First-principles data

| crystal | space group | system | method | remark | result | observed |
|---|---|---|---|---|---|---|
| CuAu-type MnRh | - | - | r2SCAN+SOC | - | density of states within about 0.2 eV of the Fermi energy 0.860 states/eV per atom; largest local magnetic moment (spin contribution) 3.732 Bohr magnetons; maximum magnitude of the site-projected orbital moment 0.015 Bohr magnetons | ordered moment = 2.3 μB (tetragonal CuAu (L1_0) type, for Mn, 77 K, neutron diffraction) |
| ScSi2 | Cmcm | - | r2SCAN+D3(BJ) | - | density of states within about 0.2 eV of the Fermi energy 0.337 states/eV per atom | - |
| Ti2CrMn2Fe | C2/m | - | DFT-PBEsol | - | density of states within about 0.2 eV of the Fermi energy 1.092 states/eV per atom; spin polarisation of the electronic states near the Fermi level 5.33 %; isotropic shear modulus μ (Hill approximation) 75.53 GPa; Hill-averaged Young's modulus 202.3 GPa; largest local magnetic moment (spin contribution) 1.070 Bohr magnetons; Poisson's ratio (Voigt–Reuss–Hill average) 0.339 | - |
| ZnSc2Au | Fm-3m | - | DFT (LDA) | - | density of states within about 0.2 eV of the Fermi energy 0.785 states/eV per atom; mean Fermi speed 3.695 10⁵ m/s | - |
| Ir | - | ε = +1.6% along [110], all other strain components zero | r2SCAN+rVV10 | - | density of states within about 0.2 eV of the Fermi energy 0.911 states/eV per atom; mean Fermi speed 7.882 10⁵ m/s; direction-averaged Drude plasma frequency 10.59 eV; product of resistivity and electron mean free path, averaged over directions 3.756 10⁻¹⁶ Ω m²; energy relative to the unstrained structure 7.744 meV atom⁻¹; σ_uniaxial (tensile > 0) 10.82 GPa | Ir (Fm-3m): product of resistivity and mean free path = 3.8 10⁻¹⁶ Ω m² (film, 295 K, by Fuchs' model, Fuchs-Sondheimer fit of resistivity against thickness) |
| VAuGa | P-62m | - | optB86b-vdW+SOC | not the ground state | density of states within about 0.2 eV of the Fermi energy 0.986 states/eV per atom; largest local magnetic moment (spin contribution) 2.069 Bohr magnetons; maximum magnitude of the site-projected orbital moment 0.017 Bohr magnetons | - |
| TaW2Nb | Pm | on the lattice of TaW2Mo | DFT-PBEsol | - | density of states within about 0.2 eV of the Fermi energy 0.636 states/eV per atom; mean Fermi speed 6.381 10⁵ m/s; direction-averaged Drude plasma frequency 7.856 eV; product of resistivity and electron mean free path, averaged over directions 6.963 10⁻¹⁶ Ω m² | - |
| SnGe3 | R3m | (0001)-plane biaxial strain: +0.5% | optB88-vdW | - | density of states within about 0.2 eV of the Fermi energy 0.072 states/eV per atom | - |
| NbAlCo4 | F-43m | - | DFT-r2SCAN | - | density of states within about 0.2 eV of the Fermi energy 0.968 states/eV per atom; spin polarisation of the electronic states near the Fermi level -57.38 %; largest local magnetic moment (spin contribution) 1.665 Bohr magnetons | - |
| Zr3NbGa2C2 | P3m1 | on the lattice of Zr3NbAl2C2 | DFT-HSE06 | - | density of states within about 0.2 eV of the Fermi energy 0.247 states/eV per atom | - |
| FeCu2In4 | I4/mmm | - | r2SCAN+rVV10 | not the ground state | density of states within about 0.2 eV of the Fermi energy 0.303 states/eV per atom; spin polarisation of the electronic states near the Fermi level -13.93 %; largest local magnetic moment (spin contribution) 2.223 Bohr magnetons | - |
| TiAuZn | P4mm | - | SOGGA | - | density of states within about 0.2 eV of the Fermi energy 0.885 states/eV per atom; spin polarisation of the electronic states near the Fermi level -5.09 %; largest local magnetic moment (spin contribution) 0.198 Bohr magnetons | - |
| IrNi2Ge4 | R-3m | - | r2SCAN+rVV10 | - | density of states within about 0.2 eV of the Fermi energy 0.319 states/eV per atom | - |
| AgCo2Al3 | P4/mmm | - | HISS | - | density of states within about 0.2 eV of the Fermi energy 0.241 states/eV per atom; isotropic shear modulus μ (Hill approximation) 92.39 GPa; Hill-averaged Young's modulus 229.2 GPa; elastic stiffness coefficient c11 341.3 GPa; elastic stiffness coefficient c12 57.83 GPa; elastic stiffness coefficient c13 98.31 GPa | - |
| B5N4Sb | Imm2 | at the lattice parameters of B5N4As | DFT-PBEsol | - | density of states within about 0.2 eV of the Fermi energy 0.102 states/eV per atom | - |
| CoCuAl2 | Cmme | at the lattice parameters of IrCuAl2 | DFT-PBEsol | - | density of states within about 0.2 eV of the Fermi energy 0.126 states/eV per atom | - |